First-principles data

SnO2 (space group P42/nmc)
functional: HSEsol
calculated E_gap: 2.10 eV
lab value: SnO2 (P42/mnm): band gap 3.5 eV (n-type electrode)

FeCo2Ni5 (space group Pm)
functional: EAM (force field)
Hill shear modulus: 72.51 GPa
E_VRH: 190.6 GPa

monoclinic GaAlO3(100) surface, 17.5 Å thick film
functional: DFT (PBE)
calculated E_gap: 3.18 eV
lab value: GaAlO3 (alloy, R-3c): band gap 6.45 eV (film, XPS energy-loss onset)

C2 Pb1 Si1(11-20) surface (space group P63mc, #186), 6.8 Å thick film
functional: DFT (PBE)
CBM depth below vacuum: 3.21 eV

rock-salt NbC (space group Fm-3m)
functional: DFT (PBEsol)
average DOS within approximately ±0.2 eV of the Fermi level: 0.360 states/eV per atom
average Fermi velocity: 8.177 10⁵ m/s

ordered Sn0.5Ge0.5S0.25Se0.75 (space group Pm, #6), ultrathin sheet, 2 monolayers
functional: DFT (LDA)
remark: doubtful
ionization energy: 3.65 eV

Cr1 Fe2, slab model of the (10-10) surface, roughly 10 Å in thickness, a {211} face of the cubic parent, outermost iron substituted with ruthenium
functional: DFT (PBEsol)
remark: doubtful
net spin moment: 0.63 μ_B/atom

chalcopyrite magnesium silicon nitride(110) surface, 9.8 Å thick film
functional: SCAN
ionization energy: 5.54 eV

Hf2 S5 Se1 Zr1 (space group Cm, #8), ultrathin sheet, 2 monolayers
functional: PBE+D3(BJ)
cleavage energy Ecl: 0.42 J/m²

CrAu4 (space group I4/m)
functional: RPBE
V/N: 18.3 Å^3/atom

Al5InAs5P (space group Cm)
functional: DFT (PBEsol)
hole effective mass (harmonic mean over directions): 0.227 mₑ
energy of mixing ΔE_mix (reference states: Al5InP6 and Al5InAs6, both in space group Cm): 0.369 meV atom⁻¹

Ba3Sr (space group P63/mmc), neutral H interstitial, 24-atom cell, Sr-rich
functional: DFT (PBEsol)
ΔEf: -0.66 eV

RhGe (space group Pnma), (001) surface, 6.5 Å film
functional: DFT (PBE)
remark: doubtful: it includes the strain energy of another functional's geometry
surface energy σ: 1.51 J/m²

Bi1 Fe1 I1(100) surface (space group Pmn21, #31), 3.7 Å thick film
functional: PET-OMat-S (machine-learned potential)
surface energy σ: 0.30 J/m²

Se5 Te1 (space group P1, #1)
functional: DFT (LDA)
theoretical density: 5.998 g/cc
average nearest-neighbour interatomic distance: 2.490 angstrom
length of lattice vector a: 3.997 angstrom
b-axis lattice constant: 6.573 angstrom
c-axis length: 6.601 angstrom
mean separation ⟨d⟩ between tellurium and its 2 closest neighbors: 2.627 angstrom

ordered AlP0.25As0.5Sb0.25 (space group R3m, #160), neutral As vacancy (site 2 of 2), 32-atom host supercell, chemical potentials taken from the elemental phases
functional: DFT (PBEsol)
remark: doubtful
ΔEf: 3.30 eV

wurtzite cadmium selenide(11-20) surface, 6.4 Å thick film
functional: DFT (r2SCAN)
calculated E_gap: 2.16 eV
lab value: bulk CdSe (P63mc): band gap 1.7 eV (bulk)

CuSnO2 (space group P4mm), sheet, 3 layers
functional: PBEsol+U
remark: doubtful
vacuum work function: 5.37 eV

Al1 Cu2 Ti1(110) surface (space group P4mm, #99), 4.1 Å thick film
functional: DFT (PBE)
average nearest-neighbour interatomic distance: 2.499 angstrom
z_max − z_min of the slab's atomic positions: 2.688 angstrom
shortest interatomic distance d_min: 2.482 angstrom

γ-TiAl (space group P4/mmm), (110) surface, 10.0 Å film
functional: PET-MAD-S 1.6 (machine-learned potential)
surface energy σ: 1.91 J/m²

S2 Sb2 Sn1 Te2 (space group R3m, #160), ultrathin sheet, 1-layer
functional: optB88-vdW
cleavage energy Ecl: 0.40 J/m²

C5 Ge1 Pb1 Si3 (space group R3m, #160)
functional: PET-OMat-S (machine-learned potential)
elastic stiffness constant C44: 105.2 GPa
highest Gamma-point phonon wavenumber of the calculated cell: 897.1 cm^-1
energy of mixing ΔE_mix (reference states: PbSi4C5 and PbGe4C5, both in space group R3m): 4.163 meV atom⁻¹

CdCl2 (cadmium chloride) (space group R-3m, #166), ultrathin sheet, 1-layer
functional: PBE+D3(BJ)
CBM depth below vacuum: 4.02 eV

CsCaBrCl2 (space group P4/mmm)
functional: hybrid DFT (HSE06)
remark: doubtful: it includes the strain energy of another functional's geometry
energy of mixing ΔE_mix (reference states: CsCaBr3 and CsCaCl3, both in space group Pm-3m): 2.499 meV atom⁻¹

PdRuIrNiSi8 (space group P2/m)
functional: DFT (r2SCAN)
average DOS within approximately ±0.4 eV of the Fermi level: 0.260 states/eV per atom
energy of mixing ΔE_mix (reference states: Ru2IrNiSi8 and Pd2IrNiSi8, both in space group P2/m): -15.87 meV atom⁻¹

BaSrSnTiO6 (space group Pmm2)
functional: DFT (PBE)
remark: doubtful
hole effective mass (harmonic mean over directions): 1.134 mₑ

Cu (copper), (001) slab, 3.6 Å thick film
functional: DFT (PBE)
vacuum work function: 4.84 eV
lab value: work function 4.6 eV (single crystal, (001) face)

Nb1 S2 Te2 W1 (space group Cm, #8), ultrathin sheet, 2 monolayers
functional: rev-vdW-DF2
average DOS within approximately ±0.2 eV of the Fermi level: 0.745 states/eV per atom

ordered NaTa0.5Nb0.5O3 (space group R3, #146)
functional: vdW-DF-cx
remark: doubtful: it includes the strain energy of another functional's geometry
heat of formation: -2.66 eV per atom

Cd1 Pb1 S1 Se1(11-20) surface (space group R3m, #160), 8.1 Å thick film
functional: HSE06@PBE
calculated E_gap: 2.19 eV

tetragonal InTe (space group I4/mcm), Al substituting for In (4-fold site), 25% Al
functional: DFT (r2SCAN)
length of lattice vector a: 8.605 angstrom
c-axis length: 7.000 angstrom
⟨d⟩ from the doped site to its 4 NNs: 2.654 angstrom
change in average atomic volume: -2.831 %

strontiofluorite (strontium fluoride), (111) slab, 16.9 Å thick film
functional: DFT (PBE)
CBM depth below vacuum: 1.35 eV